DFT results

Crystal & Symmetry & Case & Theory & Remark & Highest phonon wavenumber at q = 0 (without LO–TO splitting) [cm-1] & measured \\
\hline
ZrTiGe$_2$ & P4/mmm & - & vdW-DF-cx & without LO-TO splitting & 280 & - \\
Hg$_2$SSe & R3m & in the Cd$_2$SSe lattice & PBEsol & without LO-TO splitting & 254 & - \\
AgBaGaF$_6$ & P312 & - & PET-MAD-S 1.6 (machine-learned potential) & without LO-TO splitting & 530 & - \\
double perovskite Cs2CuBiCl6 & Fm-3m & at 4 GPa & PBEsol & without LO-TO splitting & 319 & - \\
Ag$_2$MgPb & P6$_3$/mmc & - & MACE-MPA-0 (machine-learned potential) & without LO-TO splitting & 201 & - \\
Cd2SSe & P4/mmm & +1.6% uniaxial strain along [001], other dimensions held & r2SCAN+D4 & without LO-TO splitting & 191 & - \\
SnGe$_3$ & P3m1 & - & GFN1-xTB (tight binding) & without LO-TO splitting & 240 & - \\
6H-ZnS & - & initial space group P63mc, form 2 & PBE & without LO-TO splitting & 327 & ZnS (F-43m): highest zone-centre phonon = 277 cm⁻¹ (Raman scattering at room temperature) \\
Pb$_2$FeTaO$_6$ & Pmm2 & - & PET-OMat-S (machine-learned potential) & not the ground state; without LO-TO splitting & 692 & - \\
MnFePt3Ni3 & P4mm & - & MACE-MPA-0 (machine-learned potential) & without LO-TO splitting & 243 & - \\
Ni3Sb & P63/mmc & - & PET-OMAD-S (machine-learned potential) & without LO-TO splitting & 268 & - \\
HfPtS$_4$ & C2/m & - & PET-MAD-S 1.6+D3(BJ) (machine-learned potential) & without LO-TO splitting & 344 & - \\
Pd2RuIrGe2 & P-6m2 & - & SevenNet-l3i5 (machine-learned potential) & without LO-TO splitting & 243 & - \\
SrTiO$_3$ & Amm2 & in the BaTiO$_3$ lattice & PBEsol & without LO-TO splitting & 549 & unstrained SrTiO3 (cubic perovskite, Pm-3m): highest zone-centre phonon = 546.1 cm⁻¹ (single crystal, 300 K, FTIR reflectivity) \\
Sn$_2$WCrS$_8$ & Pmm2 & - & PET-OMat-S (machine-learned potential) & without LO-TO splitting & 476 & - \\
Zn2SSe & P3m1 & +1% uniaxial strain along [11-20] & SevenNet-0 (machine-learned potential) & without LO-TO splitting & 260 & - \\
MoSSe & P-3m1 & - & PBE+D3(BJ) & without LO-TO splitting & 441 & MoSSe (Janus 2H-type monolayer, P3m1): highest zone-centre phonon = 441 cm⁻¹ (monolayer, 298 K, Raman) \\
Pb$_2$ZnSSe$_2$ & Cm & - & MACE-MPA-0 (machine-learned potential) & without LO-TO splitting & 244 & - \\
In$_2$GaAs$_3$ & Imm2 & - & PBE+D3 & without LO-TO splitting & 260 & - \\
WMoSe$_4$ & - & 2D slab, in-plane uniaxial ε = +1.5%, ⊥ shortest lattice translation & PET-MAD-S 1.6 (machine-learned potential) & without LO-TO splitting & 338 & - \\
LuGa3 & Pm-3m & - & PET-OMAD-S (machine-learned potential) & without LO-TO splitting & 180 & - \\
CaRh2 & Fd-3m & - & PBE & without LO-TO splitting & 251 & - \\
Ga$_2$TeSe & R3m & - & LDA & without LO-TO splitting & 294 & - \\
zincblende SiGe & - & +1.6% (110) biaxial strain, out-of-plane dimension fixed & PBEsol & without LO-TO splitting & 396 & Si0.5Ge0.5 (diamond-type random alloy, Fd-3m): highest zone-centre phonon = 490 cm⁻¹ (film, 300 K, Raman scattering) \\